Formula; Space group; Case; Theory; Result; expt.
hexagonal InKO2; P6_3/mmc; -; PET-OMAD-S (machine-learned potential); "VRH shear modulus G 47.91 GPa; polycrystalline Young's modulus (Hill) 122.4 GPa; elastic stiffness c11 179.6 GPa; elastic stiffness c12 70.11 GPa; elastic stiffness c13 44.31 GPa; elastic stiffness c33 154.9 GPa"; -
tetragonal H4KMgRb; I4mm; at 20 gigapascals; r²SCAN; "softest optical mode frequency at q = 0 (negative if unstable) 118.4 cm^-1; one-third of the trace of the high-frequency dielectric tensor 3.397; isotropically averaged refractive index n(λ → ∞) 1.843; extraordinary minus ordinary refractive index -0.013"; -
monoclinic Cu2Na2O4Zr; C2/m; -; HSE06; electron effective mass 0.66 m0; -
BaSrZrPdO6; F-43m; -; HSE06; enthalpy of formation -2.42 eV/atom; -
Mn2FeAl; F-43m; -; HSE06; "DOS near E_F (about ±0.2 eV) 0.389 states/eV per atom; spin polarization ratio near the Fermi energy -41.05 %; elastic stiffness c11 -25.60 GPa; elastic stiffness c12 104.9 GPa; elastic stiffness c44 92.38 GPa; largest local magnetic moment (spin contribution) 4.279 Bohr magnetons"; -
orthorhombic CdGdGe2Pt; F222; -; PBEsol; volume per atom 19.2 Å³/atom; -
rhombohedral TaP (tantalum phosphide); R3m; -; PBEsol; electron-phonon resistivity at 300 K 67.0 μΩ cm; TaP (I41md): resistivity = 77.98 μΩ cm (single crystal, in the basal plane, 300 K, dc transport in a PPMS)
tetragonal AuTi3; P4/mmm; +2% biaxial strain parallel to (001), zero out-of-plane strain; HSE06; "DOS near E_F (about ±0.2 eV) 0.534 states/eV per atom; ⟨v_F⟩ 2.900 10⁵ m/s; strain energy 12.52 meV per atom; mean in-plane stress σ_∥ (positive = tensile) 5.701 GPa"; -
monoclinic Fe2NaO4Tl; C2; -; PBE0; magnetic moment 0.00 μ_B/atom; -
cubic AlInO3; Pm-3m; -; HSE06; theoretical band gap E_g 0.00 eV; -
monoclinic ordered Mg0.2Zn0.8Se0.6Te0.4; Cm; biaxially strained by -1% in the (001) plane; PBEsol; theoretical lowest direct band-gap energy E_dir 1.174 eV; -
rhombohedral Mg6O7Zn; R-3m; -; PET-OMat-S (machine-learned potential); volume per atom 9.7 Å³/atom; -